Task: estimate the HSE06 hybrid DFT result for the (100) face of tetragonal ThOSe (space group P4/nmm, tetragonal) (6.0 Å thick film).
Answer: calculated direct band gap 2.851 eV
Experiment gives bulk ThOSe (P4/nmm) a band gap of 1.65 eV (single crystal, single-crystal optical absorption).

Q: What does HSE06+D3(BJ) give for the (110) face of AlAs (10.1 Å thick film)?
A: The calculated direct band gap is 1.939 eV.
Experimentally, bulk AlAs (F-43m) has a smallest direct gap of 3.13 eV (Gamma-Gamma).

Task: estimate the r2SCAN meta-GGA result for a sheet of In2Ga2SSe3 (space group Cm) (2 layers).
Answer: calculated direct band gap 1.626 eV

Task: estimate the HSE06 hybrid DFT result for the (110) face of pyrite-type ZnSe<sub>2</sub> (space group Pa-3, cubic) (4.5 Å thick film).
Answer: calculated direct band gap 2.206 eV